monoclinic C4H9N5 (C2/c, monoclinic), under biaxial strain of -1.5% in the (001) plane / HSE06+D3 / V/N: 8.4 Å³/atom; vs measured: unstrained C4H9N5 (C2/c): volume 8.69 Å³/atom (150 K, diffraction)
LaScAl2O6 (Imm2) / PBEsol / V/N: 10.2 Å³/atom
hexagonal Ti5Ta (P-62m, hexagonal), +2.4% uniaxial strain parallel to [0001] / r²SCAN+SOC / V/N: 17.7 Å³/atom
orthorhombic Sc4P3S (Cmmm, orthorhombic) / HSE06 / V/N: 18.4 Å³/atom
rhombohedral Ag3Cu3Sn2 (R3m, rhombohedral) / PBEsol / V/N: 16.1 Å³/atom
trigonal B5AlP5As (P3m1, trigonal) / GFN1-xTB (tight binding) / V/N: 13.6 Å³/atom
trigonal CdMg5S5Se (P3m1, trigonal) / HSE06 / V/N: 23.7 Å³/atom
tetragonal ZrPd5Ga (P4/mmm, tetragonal) / MACE-MPA-0 (machine-learned potential) / V/N: 16.6 Å³/atom
anti-Ruddlesden–Popper Ca4Bi2O, under biaxial strain of +3% in the (100) plane / HSE06 / V/N: 27.8 Å³/atom
BiSbO2Se (Cmmm), -1.5% biaxial strain in the (001) plane / PBEsol / V/N: 17.0 Å³/atom
trigonal ZnB2C8N8 (P-3m1, trigonal) / r²SCAN+D3(BJ) / V/N: 14.9 Å³/atom
monoclinic Y4CoNi3Sn2 (Cm, monoclinic), under biaxial strain of -0.5% in the (010) plane / HSE06 / V/N: 19.9 Å³/atom
orthorhombic CaPbSn4 (Immm, orthorhombic) / PET-OMat-S (machine-learned potential) / V/N: 28.7 Å³/atom
rhombohedral Ca3PtPd8 (R-3m, rhombohedral) / TM / V/N: 18.1 Å³/atom
CoNi2Sn8 (P-1) / PBEsol / V/N: 21.3 Å³/atom
tetragonal BiO2 (P4_2/mnm, tetragonal), relaxed from the rutile structure / PBEsol / V/N: 15.4 Å³/atom; vs measured: BiO2 (P21/m): volume 23.80 Å³/atom (298 K, diffraction)